wurtzite CdTe (P63mc) by r2SCAN => volume per atom 35 Å^3/atom; vs expt.: CdTe (F-43m): volume 34.01 Å³/atom (diffraction)
Ag2AuBi (P-6m2, #187) by r2SCAN => volume per atom 21 Å^3/atom